First-principles data

When BrHNa2S [P2_1/m] is calculated with r²SCAN + spin-orbit coupling, the r2SCAN E_g w/ SOC is 4.02 eV.

When O9V2Zn4 [P2_1] is calculated with r2SCAN, the energy offset between the first and second valence bands is 0.00 eV.

We ran HSE06 on Mn9O32P8 [P-1] and found that its theoretical minimum direct band gap is 0.55 eV.

We ran r²SCAN+rVV10 on Cs2PtTe2 [Immm] and found that its nearest-neighbour bond length d(Pt–Te) is 2.66 Å and its nearest-neighbour bond length d(Cs–Te) is 3.78 Å.

When Ac3Cs3Se8U [R-3m] is calculated with r²SCAN+rVV10, the formation energy per atom is -1.97 eV atom⁻¹.

When AgCa2S4Y [P2/m] is calculated with r2SCAN, the elastic tensor component C46 is 5.5 GPa.

When Ag4Y3Zn2 [Amm2] is calculated with r2SCAN, the shear modulus is 21.6 GPa, the E-modulus is 59.4 GPa, the Poisson ratio is 0.38, the ρ is 7.22 g/cm^3, the incompressibility K is 79.3 GPa and the universal anisotropy factor A_U is 1.5.

When CaNi3PtB [P6/mmm] is calculated with r2SCAN, the average volume per atom is 13.1 A^3/atom.

When InLa2Rh4Sn3 [P-4m2] is calculated with r2SCAN, the interband ε_2 at 0.5 eV is 70, the interband ε_2 at 0.75 eV is 50, the interband ε_2 at 1 eV is 30, the interband ε_2 at 1.25 eV is 20, the interband ε_2 at 1.5 eV is 14 and the interband ε_2 at 2 eV is 15.

Measurements on CsO8Te3Y (R-3) find a volume of 17.48 Å³/atom (298 K, diffraction). When CsO8Te3Y [R-3] is calculated with r2SCAN, the average volume per atom is 17.4 A^3/atom.

We ran r2SCAN on LiSi3Sr2 [Fddd] and found that its absorption cross section per unit volume of a small sphere in water from 400 to 700 nm is 11 μm²/μm³ and its absorption cross section per unit volume of a small sphere in water from 700 to 1350 nm is 5.1 μm²/μm³.

When F6Rb2SbTl [R3] is calculated with HSE06, the theoretical energy band gap is 4.98 eV.